Within PBEsol+DMFT at 600 K with a fixed double counting, AlNb3C (Cmcm, orthorhombic) is found to have a DMFT magnetic-ion character of the band-edge states (lesser of the two edge values, 0 if there is no gap or a broad band defines it) of 0.00 %.

Within DFT-HSE06, RuGd3O7 (Cmc2_1, orthorhombic) is found to have a cell volume per atom of 13.2 Å3/atom. As measured, RuGd3O7 (Cmcm) has a volume of 13.11 Å³/atom (diffraction).

Within diffusion Monte Carlo on cohesion (with LDA's fixed nodes, against r²SCAN), Al2CS (R-3m, rhombohedral) is found to have a DMC correction to the cohesive energy of -0.02 eV atom⁻¹.

Within r²SCAN+rVV10, the (201) surface of Na2S4O6·2H2O (C2, monoclinic) is found to have a surface formation energy of 0.32 J m⁻².

Within DFT-r2SCAN, ScRbO2 (R-3m, rhombohedral) is found to have a total magnetic moment per atom of 0.00 μ_B/atom.

Within DFT-r2SCAN, the (101) surface of α-diplatinum silicide is found to have a WF of 4.96 eV. Measurements on Pt2Si (I4/mmm) find a work function of 5.6 eV.

Within r²SCAN+U, ScV2O4 (I41/amd) is found to have an incompressibility of 185 GPa.

Within DFT-r2SCAN, HgY2O4 (C2/m, monoclinic) is found to have a mass per unit volume of 7.08 g cm⁻³, an E_compound − E_competing phases of -16 meV/atom and a cohesion energy of 5.76 eV atom⁻¹.

Ti4SiN3 (P6_3/mmc, hexagonal) was studied in DFT-r2SCAN, where its ΔH_f equals -1.62 eV atom⁻¹.

Within DFT-HSE06, elpasolite AlNaRb2F6 (Fm-3m, cubic) is found to have a calculated energy band gap of 9.46 eV.

Within DFT-r2SCAN, RuScGe (P-62m, hexagonal) is found to have a total magnetic moment per atom of 0.00 μ_B/atom.

Within r²SCAN+rVV10, Mn3KS6 (P-3m1, trigonal) is found to have a ΔH_f of -0.89 eV atom⁻¹.

IrSc3C4 (C2/m, monoclinic) was studied in DFT-r2SCAN, where its mass per unit volume equals 6.71 g cm⁻³, its E_compound − E_competing phases equals -23 meV/atom, its cohesion energy equals 6.83 eV atom⁻¹ and its D(E_F) equals 0.17 per eV per atom.

Zn5Fe6 (C2/m, monoclinic) was studied in DFT-r2SCAN, where its mass per unit volume equals 7.69 g cm⁻³, its E_compound − E_competing phases equals 116 meV/atom, its cohesion energy equals 3.12 eV atom⁻¹ and its D(E_F) equals 0.55 per eV per atom.

Within DFT-r2SCAN, Al5Mn3 (P4/mmm, tetragonal) is found to have a maximum local moment m_max of 3.05 μB, a saturation magnetic polarisation J_s of 0.00 T, an absolute spin polarisation at the Fermi level of 0.00 % and a min(E_non-FM) − E_FM of -19.4 meV per magnetic atom.

potassium tetrafluoroiodate (I4/mcm, tetragonal) was studied in DFT-r2SCAN, where its elastic shear modulus equals 8 GPa and its Young's modulus equals 21 GPa.

Ca3PBr3 (Pm-3m) was studied in r²SCAN+rVV10, where its ΔH_f equals -2.03 eV atom⁻¹.

thorium monoselenide (Fm-3m, cubic) was studied in DFT-PBEsol, where its incompressibility equals 114 GPa. As measured, it has a bulk modulus of 125 GPa.

The (111) surface of Co2Fe13 (C2/m, monoclinic) was studied in DFT-r2SCAN, where its surface formation energy equals 2.70 J m⁻².

Within DFT-HSE06, double perovskite TaLa2NaO6 is found to have a calculated energy band gap of 5.70 eV.

The (012) surface of Ti4GeSi7 (I2_12_12_1, orthorhombic) was studied in DFT-r2SCAN, where its surface formation energy equals 1.85 J m⁻².

CdBaPF (P4/nmm, tetragonal) was studied in DFT-r2SCAN, where its total magnetic moment per atom equals 0.00 μ_B/atom.

Within DFT-r2SCAN, the (312) surface of tetragonal Fe2B (I4/mcm) is found to have a surface formation energy of 2.73 J m⁻².

Within DFT-r2SCAN, the (211) surface of AlNiNb (Amm2, orthorhombic) is found to have a surface formation energy of 2.44 J m⁻².